When strontium niobium tin oxide (Sr<sub>2</sub>NbSnO<sub>6</sub>) (P4/mmm) is calculated with GGA-PBEsol, the mean atomic volume is 13.4 Å³/atom. When monoclinic gallia (+2% biaxial strain in the (100) plane) is calculated with GFN1-xTB (tight binding), the mean atomic volume is 11.4 Å³/atom. Experiment gives unstrained Ga2O3 (C2/m) a volume of 10.44 Å³/atom (273 K, diffraction). We ran r²SCAN on CuS (P42/mmc) and found that its mean atomic volume is 17.8 Å³/atom. As measured, CuS (P63/mmc) has a volume of 17.01 Å³/atom (diffraction). We ran WC on beta-tellurium(VI) oxide (at 15 GPa) and found that its mean atomic volume is 10.3 Å³/atom. When TeO3 (R-3c) at ambient pressure is measured, the volume is 11.27 Å³/atom (diffraction). We ran vdW-DF-cx on AgNiAsCl (R3m) (-1.5% biaxial strain in the (0001) plane) and found that its mean atomic volume is 17.4 Å³/atom. We ran SevenNet-l3i5 (machine-learned potential) on ordered Sn<sub>1.5</sub>Ge<sub>1.5</sub>N<sub>4</sub> (P-6) (-2% biaxial strain in the (0001) plane) and found that its mean atomic volume is 14.4 Å³/atom. When Al<sub>7</sub>As<sub>4</sub>Sb<sub>3</sub> (R3m) (-1.5% biaxial strain in the (0001) plane) is calculated with MACE-MPA-0+D3(BJ) (machine-learned potential), the mean atomic volume is 24.6 Å³/atom. We ran GGA-PBEsol on La5Si3 (I4/mcm) and found that its mean atomic volume is 26.7 Å³/atom. In the lab, it shows a volume of 28.05 Å³/atom (diffraction). When wurtzite aluminum monophosphide (P6<sub>3</sub>mc) is calculated with GGA-PBEsol, the mean atomic volume is 20.5 Å³/atom. When barium scandium zirconium oxide (BaSc<sub>2</sub>ZrO<sub>6</sub>) (R32) is calculated with SevenNet-l3i5 (machine-learned potential), the mean atomic volume is 13.6 Å³/atom. We ran GGA-PBE on RbKTiCl6 (F-43m) and found that its mean atomic volume is 28.7 Å³/atom. We ran rev-vdW-DF2 on CdI2-type cobalt dibromide (spins ferromagnetic) and found that its mean atomic volume is 23.7 Å³/atom. When lithium bismuth niobium oxide (Li<sub>2</sub>BiNbO<sub>6</sub>) (R3) is calculated with PET-MAD-S 1.6 (machine-learned potential), the mean atomic volume is 11.0 Å³/atom. When Hf3NbO8 (Amm2) (-2% uniaxial strain along [010]) is calculated with PET-OMat-S (machine-learned potential), the mean atomic volume is 11.1 Å³/atom. We ran GGA-PBEsol on rhombohedral bismuth iron oxide (+2.25% biaxial strain in the (0001) plane) and found that its mean atomic volume is 12.4 Å³/atom. Experimentally, unstrained BiFeO3 (R3c) has a volume of 12.48 Å³/atom (diffraction). When α-cristobalite silicon(IV) oxide (P4<sub>1</sub>2<sub>1</sub>2) is calculated with SevenNet-0 (machine-learned potential), the mean atomic volume is 15.4 Å³/atom. When it is measured, the volume is 14.36 Å³/atom (301 K, diffraction). When Mg<sub>4</sub>S<sub>2</sub>SeTe (Cmmm) is calculated with GGA-PBE, the mean atomic volume is 21.4 Å³/atom. When Sr2TiSnO6 (P4/mmm) (at 7.5 GPa) is calculated with MACE-MPA-0 (machine-learned potential), the mean atomic volume is 12.5 Å³/atom. When Pt2NiCd (C2/m) (+0.5% biaxial strain in the (010) plane) is calculated with LDA, the mean atomic volume is 14.5 Å³/atom. We ran MACE-MPA-0 (machine-learned potential) on the Hf-Ta-Ni compound HfTaNi<sub>6</sub> (P-6m2) (+1% biaxial strain in the (11-20) plane) and found that its mean atomic volume is 12.8 Å³/atom. When the Co-Pd compound Co<sub>5</sub>Pd (P-3m1) (-2.4% uniaxial strain along [1-100]) is calculated with EAM (force field), the mean atomic volume is 11.8 Å³/atom. When lanthanum titanium iron oxide (La<sub>2</sub>TiFeO<sub>6</sub>) (P4/mmm) is calculated with SevenNet-l3i5 (machine-learned potential), the mean atomic volume is 12.5 Å³/atom. We ran SevenNet-l3i5 (machine-learned potential) on GeSiO4 (P1) (P1 order with 25% unlike pairs) (remark: doubtful: the cells may differ in a second way, such as a distortion that only some of them made, so their differences needn't come from the stated change) and found that its mean atomic volume is 16.4 Å³/atom. We ran r²SCAN on hafnium niobium nitride (HfNb<sub>3</sub>N<sub>4</sub>) (C2/m) and found that its mean atomic volume is 10.9 Å³/atom.